When the (100) facet of TaSeS (space group Pnma, #62) is calculated with r2SCAN+rVV10, the IP is 5.85 eV.
When La₂NdCuAl₂O₉ (space group C2/c, #15) is calculated with DFT-HSE06 (remark: 4f levels left out), the computed minimum vertical gap between the valence and conduction bands is 2.34 eV.
When SrLaScHfO₆ (space group Pc, #7) is calculated with DFT-r2SCAN, the volume per atom is 13.5 Å^3/atom.
When the (101̄0) facet of Zr₃Ru₄Al₁₂ (space group P6₃/mmc, #194) is calculated with RPBE, the N adsorption energy (RPBE) is -2.32 eV.
When Cs2In2SiP4 (space group Ibam) is calculated with DFT-HSE06, the computed minimum vertical gap between the valence and conduction bands is 2.24 eV.
We ran DFT-r2SCAN on Al₂Si₂O₇ (space group C2/c, #15) and found that its self-trapped hole (STH) binding energy is 0.94 eV, its STH level depth is 2.44 eV and its energy level above the VBM of a hole self-trapped on O is 2.44 eV.
When Ba₄Au₂Sc₂HfO₈ (space group I4/mmm, #139) is calculated with QSGW with the vertex, the vertex-corrected QSGW band gap is 2.96 eV and the smallest direct gap in vertex-corrected quasiparticle self-consistent GW is 3.48 eV.
We ran r2SCAN+rVV10 on In2Ga3AlAs6 (space group Pmn21) and found that its bulk modulus B_0 is 69 GPa.
When CdZnS₂ (space group I4̄2d, #122) is calculated with the study of doping limits (r2SCAN+rVV10, against HSE06's band edges), the p-type Fermi-level pinning energy above the valence-band maximum is -0.17 eV and the n-type dopability limit below the conduction-band minimum (CBM) is -0.35 eV.
When LaMn₂AuTe₂O₁₂ (space group P1̄, #2) is calculated with r2SCAN+U, the largest atomic magnetic moment is 2.61 Bohr magnetons, the magnetisation μ_0M is 0.00 T and the energy advantage of parallel spin alignment over the best alternative arrangement is -1 meV per magnetic atom.
When PdHf₂Te₂ (space group I4/mmm, #139) is calculated with DFT-PBEsol, the calculated density is 11.07 g/cm^3, the decomposition energy (negative if stable) is 169 meV per atom and the N(E_F) is 0.75 per eV per atom.
We ran DFT-r2SCAN on the (102) facet of Ru₃Si (space group P4/mmm, #123) and found that its surface energy γ is 2.23 J/m^2.
When CdZn2O3 (space group Cmc21) is calculated with r2SCAN+rVV10, the volume per atom is 13.0 Å^3/atom.
When AgFeW₂O₈ (space group P2/c, #13) is calculated with r2SCAN+U, the volume per atom is 12.0 Å^3/atom.
When a single arsenic impurity atom in CoNi₃Si₄ (space group P2₁/m, #11) is calculated with DFT-r2SCAN, the E_sol(As) is 0.30 eV, the arsenic solution energy E_sol at saturation is 0.46 eV, the change in crystal volume on incorporating a single arsenic impurity is 3.5 Å3 and the heat of solution at saturation minus that from the element is 0.17 eV.
We ran DFT-r2SCAN on Zr₃In₂N₂ (space group P6₃/mmc, #194) and found that its calculated density is 7.58 g/cm^3, its atomization energy per atom is 5.64 eV/atom and its N(E_F) is 0.371 per eV per atom.
We ran DFT-r2SCAN on the (110) surface of K3PtO4 (space group Pnnm) (remark: perhaps lowered by a distortion) and found that its surface energy γ is 0.43 J/m^2.
We ran r2SCAN+rVV10 on AcCdAsSe (space group I-4m2) and found that its magnetic moment per atom is 0.00 μ_B/atom.
We ran r2SCAN0 on MgO (space group I4̄3m, #217) and found that its volume per atom is 9.2 Å^3/atom. In the lab, MgO (Fm-3m) shows a volume of 9.33 Å³/atom (298 K, diffraction).
When Cs₃Al₂H₃F₆ (space group P6₃/m, #176) is calculated with r2SCAN+rVV10, the magnetic moment per atom is 0.00 μ_B/atom.
We ran the study of doping limits (r2SCAN+rVV10, against HSE06's band edges) on In2GaAlN4 (space group R3m) and found that its p-type Fermi-level pinning energy above the valence-band maximum is 0.67 eV and its n-type dopability limit below the conduction-band minimum (CBM) is -1.74 eV.
We ran DFT-r2SCAN on Ba3In2O5Cl2 (space group I4/mmm) and found that its E_f is -2.52 eV/atom.
When CaGe₃₈TcTe₈Se₃₂ (space group P1, #1) is calculated with DFT-r2SCAN, the shear modulus of elasticity is 11 GPa and the tensile modulus is 29 GPa.
When a neutral vacant O site (Va_O) in CsNbTeO₆ (space group Ima2, #46) (under oxygen-rich conditions) is calculated with DFT-r2SCAN, the formation energy is 2.41 eV.